{"formula": "Rb2TlPb3F9", "sg": "P3c1", "xc": "DFT (r2SCAN)", "atomic volume [A^3/atom]": 20}
{"formula": "Ag2BiI5", "sg": "I4/m", "xc": "r2SCAN+rVV10", "CBM effective mass [mₑ]": 0.21}
{"formula": "CsGaTe2", "sg": "I-4m2", "xc": "r2SCAN+rVV10", "atomic volume [A^3/atom]": 36, "experimental value": "CsGaTe2 (C2/c): volume = 38.40 Å³/atom (diffraction)"}
{"formula": "TaS3", "sg": "P-1", "xc": "hybrid DFT (HSE06)", "computed Eg (direct) [eV]": 1.21, "computed fundamental gap including spin–orbit effects [eV]": 0.91, "experimental value": "TaS3 (orthorhombic, C2221): band gap = 0.14 eV (Peierls gap 2Δ of the charge-density-wave state), band gap = 0.14 eV (Peierls (CDW) gap, low-temperature state below 215 K, resistivity vs temperature)"}